hafnium zirconium sulfide HfZrS₄ (P2/m), -2% (100) biaxial strain / PBE+D3(BJ) (remark: doubtful) / static permittivity 36.1
h-BN (P6₃/mmc), uniaxial strain ε = -0.8% along [11̄00] / rev-vdW-DF2 (remark: doubtful) / hole mass (harmonic mean over directions) 0.964 m_e
FeCoPdNi (Pmmm) / DFT-PBEsol / net moment 1.38 μB per atom [experimental value: Fe0.25Co0.25Ni0.25Pd0.25 (alloy, Fm-3m): saturation moment per atom 1.478 μB (magnetization isotherm at 50 K)]
barium strontium chloride BaSrCl₄ (P4/mmm) / DFT-PBE (remark: doubtful) / mean electron mass 0.74 electron masses